Calculated properties

formula, space group, system, measured, method, remark, average volume per atom [Å³/atom]
Na4OI2, I4/mmm, -, volume 24.67 Å³/atom (diffraction), AM05, -, 25.4
In2P4SiZn, I-42m, -, -, PBEsol, -, 21.9
intermetallic CaZrIr, P4/nmm, -, -, PET-OMat-S (machine-learned potential), -, 25.0
intermetallic Cu3Au2Sn, C2/m, -, -, PBEsol, -, 15.2
hafnium tantalum nickel silicide (HfTaNi4Si4), Cmmm, external pressure of 20 GPa, -, optPBE-vdW, -, 12.3
rubidium zinc arsenide (RbZnAs), P63/mmc, -, -, PET-OMat-S (machine-learned potential), -, 29.6
strontium zinc cadmium oxide (Sr2Zn3CdO6), C2, -, -, SevenNet-l3i5 (machine-learned potential), -, 13.6
AlGeZn3, P63mc, -, -, SG4, -, 15.6
NSc2Si2Y2, I4/mmm, -, -, r2SCAN, -, 19.7
magnesium zinc oxide (Mg3ZnO4), Cmmm, external pressure of 2 GPa, -, r2SCAN, -, 9.3
rubidium copper hafnium sulfide (Rb2Cu2HfS4), C222, -1.5% uniaxial deformation along [001], -, r2SCAN, -, 24.0
barium nickel tin oxide (BaNi2Sn2O7), I4/mmm, -, -, r²SCAN+rVV10, not the ground state, 12.1